Computed values

SrAg5Al7 in #44; GGA-PBEsol; density of states N(E) averaged over approximately EF ± 0.4 eV: 0.254 states/eV per atom
Sn2GeSi3N8 in R3m, Zr substituting for Sn (6-fold site), 1 in 4; GGA-PBEsol; computed largest eigenvalue gap in the neighborhood of the Fermi level: 1.315 eV; computed energy separation between the highest filled and lowest empty states: 1.315 eV
SrSnS3 in Cmcm, neutral Sr interstitial, 30-atom cell, from the pure elements; HSE (remark: doubtful: it includes the strain energy of another functional's geometry); E_f: 0.46 eV
Ta4CS5(100) in #12, 7.3-Å-thick slab; MS1 (remark: doubtful); work function φ: 4.12 eV
RuCo2Al3 in P4/mmm, neutral Ru vacancy, 24-atom cell; r²SCAN; mean outward NN displacement Δr around the defect: -0.026 Å; maximum host-atom displacement: 0.028 Å
TiBi2(010) in #70, 10.1-Å-thick slab; r²SCAN; density of states N(E) averaged over approximately EF ± 0.2 eV: 0.716 states/eV per atom
Ti3Pt3GeSi2 in #44, titanium-site vanadium (site 1 of 2), 1 out of 12; HSE (remark: doubtful); computed largest eigenvalue gap in the neighborhood of the Fermi level: 0.962 eV
Ti5Ru6Sb in Immm, (001) surface, 19.6 Å film; HSEsol (remark: doubtful: it includes the strain energy of another functional's geometry); specific surface energy: 3.26 J/m2
IrNi2Sb6 in P-31m, (11-20) surface, 13.3 Å film; vdW-DF-cx; density of states N(E) averaged over approximately EF ± 0.2 eV: 0.458 states/eV per atom
MgCe2Si2 in #127; vdW-DF2; largest on-site spin moment: 0.641 μ_B [measured: ordered moment = 1.4 μB (for Ce, at 2 K, by neutron diffraction, on a single crystal)]
ordered Pt2Ge0.2Si0.8 in #2, silicon-site tin (site 2 of 2), 1 out of 8; MACE-MPA-0 (machine-learned potential) (remark: doubtful); substitution energy: 1.36 eV
CuAu-type NbIr, niobium-site calcium, 1 out of 16; r²SCAN; density of states N(E) averaged over approximately EF ± 0.4 eV: 0.803 states/eV per atom
InB2P2As in #156; r²SCAN; density of states N(E) averaged over approximately EF ± 0.4 eV: 0.126 states/eV per atom
Fe3CoNi in #99; HSE (remark: doubtful: it includes the strain energy of another functional's geometry); enthalpy of formation: -0.01 eV atom⁻¹
Hf2ZrSnS8 in #12, freestanding sheet, 3 monolayers; LDA; E_vac − E_CBM: 5.83 eV
MgLa2Y in P4mm, neutral La vacancy (next to 8 La and 4 Mg), 32-atom cell, from the pure elements; r²SCAN; E_f: 1.41 eV
ordered Hg0.25Zn0.75Te in #8; HSE; separation of the closest pair of atoms: 2.641 Å
Ca2Sc2Sb2P(100) in #139, 7.2-Å-thick slab; r²SCAN; nearest-neighbor distance averaged over all atoms: 2.759 Å; slab thickness between the outermost nuclei: 5.458 Å; separation of the closest pair of atoms: 2.439 Å
In3Ga3S2Te4 in #8, freestanding sheet, 3 monolayers; MS-PBEl; E_vac − E_CBM: 3.92 eV
Ti4TaC4 in I4/m, neutral H interstitial, 36-atom cell; r²SCAN; maximum host-atom displacement: 0.062 Å
SnGeSe2Te2 in #1; GGA-PBEsol; enthalpy of formation: -0.12 eV atom⁻¹
Sc3NbPd12 in #123, neutral missing palladium atom (site 3 of 5), periodic cell with 32 atoms; v2-sregTM; density of states N(E) averaged over approximately EF ± 0.4 eV: 0.387 states/eV per atom
hexagonal WSi2 in P6222, Pt substituting for W, 1 in 9; r²SCAN; substitution energy: 2.21 eV
InSbSe3, neutral antisite antimony on the indium sublattice in a sheet, periodic cell with 35 atoms; HISS (remark: doubtful); ionization energy: 5.97 eV